Simulation summary

EuHfP2 (R-3m) was studied in r2SCAN meta-GGA, where its highest magnetic moment on any atom equals 6.63 μB, its magnetic polarization J equals 0.00 T, its Fermi-level spin polarization magnitude equals 0.0 % and its energy gain of the FM state over the most stable alternative spin configuration equals -7 meV per magnetic atom. Within r2SCAN meta-GGA, CaNd2Pd2 (C2/m) (remark: 4f moments left out) is found to have a highest magnetic moment on any atom of 0.09 μB, a magnetic polarization J of 0.05 T, a Fermi-level spin polarization magnitude of 5 % and an energy gain of the FM state over the most stable alternative spin configuration of 18.9 meV per magnetic atom. RaUN2 (R-3m) was studied in r2SCAN meta-GGA (remark: the magnetic order is undecided), where its highest magnetic moment on any atom equals 1.31 μB, its magnetic polarization J equals 0.05 T, its Fermi-level spin polarization magnitude equals 25 % and its energy gain of the FM state over the most stable alternative spin configuration equals 0.0 meV per magnetic atom. Within r2SCAN meta-GGA, UAl2Si2 (P-3m1) is found to have a highest magnetic moment on any atom of 2.42 μB, a magnetic polarization J of 0.33 T, a Fermi-level spin polarization magnitude of 22 % and an energy gain of the FM state over the most stable alternative spin configuration of 30.9 meV per magnetic atom. GdPd2Ga3 (P6/mmm) was studied in r2SCAN meta-GGA (remark: the magnetic order is undecided), where its highest magnetic moment on any atom equals 7.09 μB, its magnetic polarization J equals 0.00 T, its Fermi-level spin polarization magnitude equals 0.0 % and its energy gain of the FM state over the most stable alternative spin configuration equals -3 meV per magnetic atom. Ho2LuNi2 (C2/m) was studied in r2SCAN meta-GGA (remark: 4f moments left out; the magnetic order is undecided), where its highest magnetic moment on any atom equals 0.04 μB, its magnetic polarization J equals 0.03 T, its Fermi-level spin polarization magnitude equals 15 % and its energy gain of the FM state over the most stable alternative spin configuration equals 3 meV per magnetic atom. Within r²SCAN+rVV10, GdHCl (R-3m) is found to have a highest magnetic moment on any atom of 6.90 μB, a magnetic polarization J of 0.00 T, a Fermi-level spin polarization magnitude of 0.0 % and an energy gain of the FM state over the most stable alternative spin configuration of -25 meV per magnetic atom. AgNiF4 (Cmmm) was studied in r2SCAN meta-GGA, where its highest magnetic moment on any atom equals 1.39 μB, its magnetic polarization J equals 0.15 T, its Fermi-level spin polarization magnitude equals 100 % and its energy gain of the FM state over the most stable alternative spin configuration equals 58 meV per magnetic atom. LuRu2 (Fd-3m) was studied in r2SCAN meta-GGA (remark: the magnetic order is undecided), where its highest magnetic moment on any atom equals 0.22 μB, its magnetic polarization J equals 0.08 T, its Fermi-level spin polarization magnitude equals 41 % and its energy gain of the FM state over the most stable alternative spin configuration equals 3 meV per magnetic atom. EuAl2Ge2 (P-3m1) was studied in r2SCAN meta-GGA (remark: the magnetic order is undecided), where its highest magnetic moment on any atom equals 6.79 μB, its magnetic polarization J equals 0.73 T, its Fermi-level spin polarization magnitude equals 72 % and its energy gain of the FM state over the most stable alternative spin configuration equals 0.0 meV per magnetic atom. In experiments on EuAl2Ge2 (P-3m1), the saturation moment per atom is 1.4 μB (trigonal CaAl2Si2-type, single crystal, 2 K, isothermal magnetization). Within r2SCAN meta-GGA, UMg2Pt2 (I4/mmm) (remark: the magnetic order is undecided) is found to have a highest magnetic moment on any atom of 2.24 μB, a magnetic polarization J of 0.32 T, a Fermi-level spin polarization magnitude of 27 % and an energy gain of the FM state over the most stable alternative spin configuration of 3 meV per magnetic atom. Within r2SCAN meta-GGA, MnNiP (Pnma) is found to have a highest magnetic moment on any atom of 3.44 μB, a magnetic polarization J of 0.00 T, a Fermi-level spin polarization magnitude of 0.0 % and an energy gain of the FM state over the most stable alternative spin configuration of -63 meV per magnetic atom. GdNiAl4Ge2 (R-3m) was studied in r2SCAN meta-GGA (remark: the magnetic order is undecided), where its highest magnetic moment on any atom equals 7.05 μB, its magnetic polarization J equals 0.00 T, its Fermi-level spin polarization magnitude equals 0.0 % and its energy gain of the FM state over the most stable alternative spin configuration equals -2 meV per magnetic atom. When it is measured, the saturation moment per atom is 0.8413 μB (polycrystal, in a saturating field, 3 K, VSM magnetisation at 80 kOe). EuGa2Al2 (I4/mmm) was studied in r2SCAN meta-GGA, where its highest magnetic moment on any atom equals 6.84 μB, its magnetic polarization J equals 0.82 T, its Fermi-level spin polarization magnitude equals 25 % and its energy gain of the FM state over the most stable alternative spin configuration equals 16 meV per magnetic atom. Experiment gives it a saturation moment per atom of 1.4 μB (tetragonal ordered BaAl4-type, Al on 4d and Ga on 4e, single crystal, 1.8 K, magnetisation isotherms up to 7 T). cubic trivanadium silicide was studied in r2SCAN meta-GGA (remark: the magnetic order is undecided), where its highest magnetic moment on any atom equals 0.18 μB, its magnetic polarization J equals 0.17 T, its Fermi-level spin polarization magnitude equals 32 % and its energy gain of the FM state over the most stable alternative spin configuration equals 4 meV per magnetic atom. GdNi4Au (F-43m) was studied in r2SCAN meta-GGA, where its highest magnetic moment on any atom equals 7.10 μB, its magnetic polarization J equals 0.77 T and its Fermi-level spin polarization magnitude equals 74 %. LiLa2FeO6 (R-3) was studied in r²SCAN+U, where its highest magnetic moment on any atom equals 2.65 μB, its magnetic polarization J equals 0.00 T and its energy gain of the FM state over the most stable alternative spin configuration equals -9 meV per magnetic atom. Eu2BN2Cl (R-3m) was studied in r2SCAN meta-GGA (remark: the magnetic order is undecided), where its highest magnetic moment on any atom equals 6.69 μB, its magnetic polarization J equals 1.38 T, its Fermi-level spin polarization magnitude equals 100 % and its energy gain of the FM state over the most stable alternative spin configuration equals 0.0 meV per magnetic atom. Within r2SCAN meta-GGA, copper molybdate-III (P-1) is found to have a highest magnetic moment on any atom of 0.65 μB, a magnetic polarization J of 0.00 T and an energy gain of the FM state over the most stable alternative spin configuration of -22 meV per magnetic atom. AcCoO3 (Pm-3m) was studied in r²SCAN+U, where its highest magnetic moment on any atom equals 2.03 μB, its magnetic polarization J equals 0.39 T, its Fermi-level spin polarization magnitude equals 100 % and its energy gain of the FM state over the most stable alternative spin configuration equals 130 meV per magnetic atom. Within r2SCAN meta-GGA, Co15Ir8B6 (Fm-3m) is found to have a highest magnetic moment on any atom of 2.25 μB, a magnetic polarization J of 1.04 T, a Fermi-level spin polarization magnitude of 31 % and an energy gain of the FM state over the most stable alternative spin configuration of 27 meV per magnetic atom. BaAcAl6 (P4/nmm) was studied in r2SCAN meta-GGA (remark: the magnetic order is undecided), where its highest magnetic moment on any atom equals 0.18 μB, its magnetic polarization J equals 0.04 T and its Fermi-level spin polarization magnitude equals 1 %. Within r2SCAN meta-GGA, Zr2CH (P3m1) is found to have a highest magnetic moment on any atom of 0.11 μB, a magnetic polarization J of 0.14 T and a Fermi-level spin polarization magnitude of 66 %. KCoO2 (I-42d) was studied in r²SCAN+U, where its highest magnetic moment on any atom equals 2.73 μB, its magnetic polarization J equals 0.00 T and its energy gain of the FM state over the most stable alternative spin configuration equals -228 meV per magnetic atom.